First-principles data

V₂MoRu₃ intermetallic (P4/mmm, No. 123), (101) surface, t_film = 11.1 Å by DFT-HSE06 → net magnetic moment μ 0.14 μB per atom
Sr2CrReO6 (Fm-3m) by LDA+U (remark: doubtful) → net magnetic moment μ 0.10 μB per atom [measured: Sr2CrReO6 (Fm-3m): saturation moment per atom = 0.129 μB (film, magnetometry)]
CsRbCaCl4, (100) film, about 8 Å thick, with Cd for the outermost Ca by DFT-PBEsol → electron affinity χ 2.80 eV
MnCuGa intermetallic (P6̄2m, No. 189) by r2SCAN+rVV10 (remark: doubtful: it includes the strain energy of another functional's geometry) → formation energy per atom -0.18 eV/atom
MgScGa intermetallic (P6̄2m, No. 189), (101̄0) surface, t_film = 6.0 Å by r2SCAN+D3(BJ)-ATM → electronic DOS in a window of about ±0.2 eV centered on the Fermi energy 0.985 states/eV per atom
PdSnS (palladium tin sulfide) (P2₁3, No. 198) by GW (G₀W₀@r2SCAN) → calculated Eg (direct) 0.904 eV
(100) Co₃NiSiGe surface (Pmn2₁, No. 31), t_film = 3.7 Å by DFT-PBEsol → net magnetic moment μ 0.73 μB per atom
modified-fluorite RuO₂ by DFT (LDA) (remark: doubtful: it includes the strain energy of another functional's geometry) → formation energy per atom -1.48 eV/atom [measured: RuO2 (P42/mnm): formation enthalpy = -72.8 kcal/mol (298 K)]
TiSi₄C₅ (Cm, No. 8) by DFT-PBEsol → bulk modulus K 208 GPa
Lu₂BiO₂ (lutetium bismuth oxide), (101) thin film, slab thickness of about 7 Å, indexed in the ordered cell, Lu atoms nearest the surface replaced with Sc by DFT-r2SCAN → electronic DOS in a window of about ±0.2 eV centered on the Fermi energy 0.212 states/eV per atom
Zr₅CSb₃ (P6₃/mcm, No. 193) by mBEEF → electronic DOS in a window of about ±0.4 eV centered on the Fermi energy 0.529 states/eV per atom
ZrCoNiSn intermetallic (F4̄3m, No. 216), Pd_{Co} center, 1 out of 8 by DFT-r2SCAN (remark: doubtful: the cells may be in different spin or electronic states, so their differences needn't come from the stated change) → electronic DOS in a window of about ±0.4 eV centered on the Fermi energy 0.527 states/eV per atom
W₂N₃ (tungsten nitride) (P6₃/mmc, No. 194), As_{N} center (3-fold site), 1 out of 24 by DFT-HSE06 (remark: doubtful: it includes the strain energy of another functional's geometry) → substitutional energy -0.81 eV
Ta₃V₂C₅ (tantalum vanadium carbide), (100) thin film, thickness ≈ 9 Å, indexed as {211} in the underlying cubic cell by DFT-r2SCAN → electronic DOS in a window of about ±0.2 eV centered on the Fermi energy 0.319 states/eV per atom
SiO2 (C2/c), V substituting for Si (site 1 of 2), 8.33% V by DFT-PBEsol (remark: doubtful) → calculated width of the largest electronic gap close to EF 3.405 eV [measured: undoped SiO2 (phase not stated): band gap = 9.0 eV (indirect)]
LaAu₂Ge₂ (lanthanum gold germanide) (P4/nmm, No. 129) by HISS → electronic DOS in a window of about ±0.4 eV centered on the Fermi energy 0.279 states/eV per atom
NdOBr (P4/nmm, No. 129) by r2SCAN+D3(BJ) → net magnetic moment μ 1.00 μB per atom
YRhAu₂ intermetallic (I4/mmm, No. 139) by DFT-PBEsol → electronic DOS in a window of about ±0.4 eV centered on the Fermi energy 0.443 states/eV per atom
TiNb₅Mo₆ intermetallic (Immm, No. 71), (001) surface, t_film = 13.5 Å by DFT-HSE06 → work function Φ 4.65 eV
In₅Al₂P₇ (indium aluminum phosphide) (P1, No. 1), Si_{In} center (site 2 of 5), 1 out of 10 by DFT-PBEsol → calculated width of the largest electronic gap close to EF 1.228 eV, calculated E_LUMO − E_HOMO 0.000 eV
TaNi₂Te₃ (tantalum nickel telluride) (P2₁/m, No. 11), free-standing 2D crystal, 1L by MS1 → electronic DOS in a window of about ±0.2 eV centered on the Fermi energy 0.384 states/eV per atom
LiZrPtGa intermetallic (F4̄3m, No. 216), (110) surface, t_film = 6.7 Å by r2SCAN+rVV10 → work function Φ 3.35 eV
langasite-type Ba₃Ga₃Si₂NbO₁₄, Al_{Si} center, 1 out of 4 by mBEEF → net μ_spin per cell 1 Bohr magnetons, highest spin moment of any atom 0.335 Bohr magnetons
Mn₆Co₅Ni intermetallic (Immm, No. 71), (001) surface, t_film = 12.0 Å by DFT-r2SCAN → work function Φ 4.34 eV